wurtzite BP (space group P6_3mc), (0001) plane strained biaxially by -1% by HSE06@PBE => calculated minimum direct band gap 3.668 eV [experiment: BP (F-43m): smallest direct gap = 4.25 eV (film, photo- and electroreflectance)]
GeSiO4 (space group Cmmm), +2.4% uniaxial strain along [100], other dimensions held by DFT (LDA) => calculated minimum direct band gap 2.417 eV
Cu3In2AlO6 (space group C2/m), +2% uniaxial strain along [100] by DFT-PBEsol => calculated minimum direct band gap 1.155 eV
trigonal GaBP2 (space group P3m1), (0001) biaxial strain, ε_∥ = +1%, ε_⊥ = 0 by rSCAN => calculated minimum direct band gap 1.189 eV
rhombohedral ordered Sc0.25Al0.25Ga0.5N (space group R3m), (0001) plane strained biaxially by -0.8% by DFT-PBE => calculated minimum direct band gap 1.917 eV
rutile TiO2 (space group P4_2/mnm), (001) biaxial strain, ε_∥ = +1.5%, ε_⊥ = 0 by DFT-PBEsol => calculated minimum direct band gap 1.880 eV [experiment: unstrained TiO2 (rutile, P42/mnm): smallest direct gap = 3.2 eV]
Sn2GeSe6, nanosheet by hybrid DFT (HSE06) => calculated minimum direct band gap 1.501 eV
β-TaNO (space group P21/c), -2.4% uniaxial strain along [001] by PBE0@PBE => calculated minimum direct band gap 4.005 eV [experiment: unstrained TaNO (P21/c): smallest direct gap = 2.67 eV (powder, optical)]